Simulation summary

* tetragonal Rb4TlF5 in I4: hybrid DFT (HSE06) a 8.963 Å, c 5.742 Å
* trigonal NiCu2Zn3 in P-3m1, neutral Ni_Zn (next to 5 Cu and 3 Ni), calculated in a cell of 36 atoms: HSE12s DOS near E_F (about ±0.4 eV) 0.271 states/eV per atom
* cubic Hf3N4: TASK calculated max. energy gap near E_F 1.740 eV, calculated E_gap (HOMO-LUMO) 1.740 eV; vs expt.: band gap = 1.8 eV (at an unstated temperature, by x-ray absorption and emission)
* Nb5Al in Cmmm, (010) surface, 6.8 Å film: DFT (r2SCAN) work function φ 4.81 eV
* hexagonal MgYPd (10-10) surface in P-62m, thickness t = 19.2 Å: r²SCAN+D3(BJ)-ATM work function φ 3.09 eV
* trigonal Hf2ZrSiC4 in P3m1: DFT (PBEsol) electron band mass 0.66 m0
* anatase (TiO2), Rh_Ti, 1 out of 10: vdW-DF2 substitution energy E_sub 8.28 eV
* cubic ordered Hf0.5Zr0.5Zn2 in F-43m, neutral V_Zr, 24-atom supercell, elemental reference states: LAK (remark: doubtful: it includes the strain energy of another functional's geometry) formation enthalpy 1.48 eV
* ZrTiO4 in P2/c, (010) surface, 5.1 Å film: LAK (remark: doubtful: it includes the strain energy of another functional's geometry) γ_surf 0.64 J m⁻²
* trigonal CaAu2AgAl2 in P-3m1: DFT (PBEsol) DOS near E_F (about ±0.2 eV) 0.332 states/eV per atom
* hexagonal Ag3Te (10-10) surface in P63/mmc, thickness t = 10.7 Å: DFT (r2SCAN) ionization potential 4.63 eV
* orthorhombic ordered Ba0.5Sr0.5AuAs0.5P0.5 in C2221: PET-MAD-S 1.6 (machine-learned potential) bulk modulus B 61 GPa
* hexagonal SrPdSb in P-6m2: DFT (PBEsol) formation energy -0.90 eV atom⁻¹
* trigonal TiSi2 in P3212, Pb_Ti, 1 out of 9: DFT (PBEsol) substitution energy E_sub 5.01 eV
* rhombohedral HoOF (10-11) surface, thickness t = 6.4 Å: hybrid DFT (HSE06) CBM depth below vacuum 2.12 eV
* monoclinic Co3PtPd2 in C2/m: HSE12s total magnetic moment per atom 1.28 μB/atom
* cubic Cr in Im-3m, Co_Cr, doped with 3.12% cobalt: PBEsol+DMFT maximum PM-phase persistent d-shell moment 0.642 μB, largest instantaneous d-electron local moment 1.948 μB
* trigonal Cu4Zn3Al2 (10-10) surface in P-3m1, thickness t = 7.2 Å: DFT (r2SCAN) (remark: doubtful: the cells may differ in a second way, such as a distortion that only some of them made, so their differences needn't come from the stated change) average distance from each atom to its closest neighbor 2.494 Å, slab thickness between the outermost nuclei 5.470 Å, shortest interatomic distance d_min 2.449 Å
* monoclinic Fe3CoPdNi in Pm: GAM total magnetic moment per atom 1.88 μB/atom
* tetragonal zircon BiVO4 in I41/amd, Co substituting for Bi, 12.5% Co: DD-r²SCANH calculated max. energy gap near E_F 2.894 eV, calculated E_gap (HOMO-LUMO) 2.894 eV, net magnetic moment of the simulation cell (spin only) 4 μB, maximum spin magnetic moment on a single atom 3.176 μB
* orthorhombic ZrNiInSe3 in Cmcm: hybrid DFT (HSE06) DOS near E_F (about ±0.4 eV) 0.366 states/eV per atom
* Zr4GeP2 in P21/m, neutral Zr vacancy (next to 4 P), 28-atom cell, from the pure elements: DFT (PBEsol) formation enthalpy 3.52 eV
* tetragonal FePt3 (100) surface in I4/mmm, thickness t = 3.9 Å: DFT (PBEsol) DOS near E_F (about ±0.2 eV) 1.196 states/eV per atom, near-E_F spin polarization -39.17 %, maximum spin magnetic moment on a single atom 3.261 μB
* cubic BaSrSnTiO6 in F-43m: hybrid DFT (HSE06) calculated VBM–CBM gap 4.76 eV
* Cs7NaTe8 in Cm: DFT (PBEsol) density 4.920 g/cm3, average distance from each atom to its closest neighbor 3.221 Å, a 12.21 Å, length of lattice vector b 9.953 Å, c 10.97 Å, lattice parameter β (conventional cell) 92.34 °
* Ti3Zn2Ga in P4/mmm, (110) surface, 7.9 Å film: DFT (r2SCAN) average distance from each atom to its closest neighbor 2.711 Å, slab thickness between the outermost nuclei 6.197 Å, shortest interatomic distance d_min 2.691 Å
* PtS2, Fe_Pt in a sheet, doped with 25% iron: LAK work function φ 5.96 eV
* tetragonal Co2B in I4/mcm, F_B, 1 out of 8: DFT (r2SCAN) substitution energy E_sub 1.94 eV
* Hf3RhCo2Al3 in P-62m, (10-10) surface, 17.8 Å film: MGGAC work function φ 4.14 eV
* orthorhombic Rb2MnSe2 in Ibam, Co_Mn, 1 out of 6: hybrid DFT (HSE06) (remark: not the ground state) calculated max. energy gap near E_F 2.600 eV, calculated E_gap (HOMO-LUMO) 2.600 eV, net magnetic moment of the simulation cell (spin only) 28 μB, maximum spin magnetic moment on a single atom 4.524 μB
* La2Rh4AgAs3 in P-4m2, neutral Rh vacancy (site 1 of 3), 30-atom cell, from the pure elements: r²SCAN+SOC (remark: doubtful: it includes the strain energy of another functional's geometry) formation enthalpy 1.25 eV
* rhombohedral MgYPt4Al2 in R-3m: PET-OMat-S (machine-learned potential) lowest optical phonon frequency at Γ (imaginary shown as negative) 63.24 cm-1